Simulation summary

According to LDA, MnAl₂Ge [Cmcm, #63] (spins alternating (100) planes) has a density of states within about 0.4 eV of the Fermi level of 0.569 states/eV per atom, a largest spin moment on one atom of 0.000 μB and an energy relative to the ferromagnetic start of 3.58 meV per Mn atom.
Experimentally, Mg2V2O7 (P-1) has a volume of 12.13 Å³/atom (diffraction). According to GGA-PBEsol, Mg2V2O7 [P-1] has a volume of 12.1 Å³/atom.
According to GGA-PBEsol, MgCdS₂ [P3m1, #156] has a lowest optical phonon at the zone centre (negative if imaginary) of 59.64 cm⁻¹.
According to GGA-PBEsol, SrB₂O₄ [Cccm, #66] has an electron effective mass of 0.83 m_e.
In the lab, SiO2 (P42/mnm) shows an optical gap of 8.75 eV (single crystal, 290 K, optical absorption threshold). At the HSE level, pyrite-type SiO₂ shows a theoretical smallest direct gap of 6.647 eV.
At the r²SCAN level, Ti₅Ta [P6̄2m, #189] (-2.4% uniaxial strain along [0001]) shows a volume of 17.3 Å³/atom.
According to HSE06+D3(BJ), C₃H₅NTe₂ [P1̄, #2] has a lowest optical phonon at the zone centre (negative if imaginary) of 31.39 cm⁻¹.
At the r²SCAN level, rutile GeO₂ (-0.5% uniaxial strain along [100]) shows an energy relative to the unstrained cell of 0.220 meV/atom and a uniaxial stress, positive in tension of -1.125 GPa.
At the GGA-PBEsol level, Pb₂Ge₄SeTe₅ [C2/m, #12] shows a theoretical smallest direct gap of 0.229 eV.
According to GGA-PBEsol, CoIrSb₂O₈ [P1̄, #2] (-0.75% biaxial strain in the (010) plane) has a density of states within about 0.4 eV of the Fermi level of 0.486 states/eV per atom, an energy relative to the unstrained cell of 0.910 meV/atom and a mean in-plane stress, positive in tension of -1.506 GPa.
At the GFN1-xTB (tight binding) level, SnSi₈C [R3m, #160] shows a volume of 20.5 Å³/atom.
At the MACE-MPA-0 (machine-learned potential) level, Ni2Au3CuSn6 [P-31c] shows a bulk modulus of 82 GPa.
At the PET-OMat-S (machine-learned potential) level, CdSnSb2 [Amm2] shows a highest zone-centre vibration of the computed cell of 170.2 cm⁻¹ and an energy relative to the I-42d order of 33.62 meV/atom.
Measurements on unstrained URh2Si2 (I4/mmm) find a volume of 16.10 Å³/atom (diffraction). According to SevenNet-l3i5 (machine-learned potential), URh2Si2 [I4/mmm] (+1.2% biaxial strain in the (110) plane) has a volume of 16.6 Å³/atom.
According to r²SCAN, Ba2SrPbS4 [P2/m] has an elastic Debye temperature of 257.0 K.
At the r²SCAN level, Ag₃TlGa₂Te₆ [I4̄, #82] shows an electron effective mass of 0.04 m_e.
According to GGA-PBEsol, Cs₆RbKCu₄P₄ [Cm, #8] has an electron effective mass of 0.39 m_e.
According to r²SCAN, CmS₂ [Fm3̄m, #225] has a density of states within about 0.2 eV of the Fermi level of 0.454 states/eV per atom, a mean Fermi velocity of 4.351 10⁵ m/s, a spin polarisation near the Fermi level of 84.29 % and a largest spin moment on one atom of 6.338 μB.
At the MACE-MPA-0 (machine-learned potential) level, Ca2NiAu3Ga4 [P-4m2] (+1.2% biaxial strain in the (100) plane) shows an energy relative to the unstrained cell of 1.404 meV/atom and a mean in-plane stress, positive in tension of 0.903 GPa.
At the PET-MAD-S 1.6 (machine-learned potential) level, SrCaY₄O₈ [F4̄3m, #216] (-1.6% biaxial strain in the (001) plane) shows a volume of 16.1 Å³/atom.
According to TM, LaMn₃O₄ [Pm3̄n, #223] has a volume of 12.2 Å³/atom.
According to PET-MAD-S 1.6 (machine-learned potential), Mg₃Cu₂Zn₂P₄ [P3̄m1, #164] (remark: without LO-TO splitting) has a highest zone-center phonon of 331 cm-1.
According to GGA-PBEsol, CaNi₃CuB [P6/mmm, #191] has a lattice constant a of 5.035 Å, a lattice constant c of 6.743 Å, a density of 6.516 g/cm³ and a mean distance to the nearest neighbour of 2.223 Å.
According to GGA-PBEsol, RbAsH₄ [C2, #5] has a formation energy of 0.02 eV/atom.
At the AM05 level, CuAg₃Au₃In₅ [P3m1, #156] shows a density of states within about 0.4 eV of the Fermi level of 0.377 states/eV per atom.
According to GGA-PBEsol, Mg₄Zr₄CuPd₇ [Cm, #8] has a formation energy of -0.58 eV/atom.
At the HSE level, BePbPSb [Cc, #9] shows a density of states within about 0.2 eV of the Fermi level of 0.030 states/eV per atom, a shear modulus (Hill average) of 38.16 GPa, a Young's modulus (Hill average) of 94.07 GPa, a Poisson's ratio (Hill average) of 0.233, a longitudinal speed of sound in a polycrystal of 4.181 km/s and a transverse speed of sound in a polycrystal of 2.468 km/s.
According to r²SCAN, LiAgIn₂Se₄ [I4̄, #82] has an elastic constant C13 of 35.91 GPa, an elastic constant C33 of 53.00 GPa, an elastic constant C44 of 20.95 GPa, a Poisson's ratio (Hill average) of 0.343, a longitudinal speed of sound in a polycrystal of 3.440 km/s and a transverse speed of sound in a polycrystal of 1.681 km/s.
According to HSE, Cu3AuSn6 [R-3m] (on the lattice of Pd3AuSn6) has a theoretical band gap of 0.00 eV.
In the lab, unstrained La2O2S (P-3m1) shows a volume of 19.70 Å³/atom (diffraction). According to LDA, hexagonal La₂O₂S (-2% uniaxial strain along [1-100]) has a volume of 18.9 Å³/atom.
At the LDA level, Hf₃V₂C₃N₂ [I4/mmm, #139] shows a density of states within about 0.2 eV of the Fermi level of 0.493 states/eV per atom.
According to CHGNet 0.3.0 (machine-learned potential), Hg₄Se₃Te [R3m, #160] (-1% biaxial strain in the (0001) plane) has an energy relative to the unstrained cell of 0.419 meV/atom and a mean in-plane stress, positive in tension of -0.143 GPa.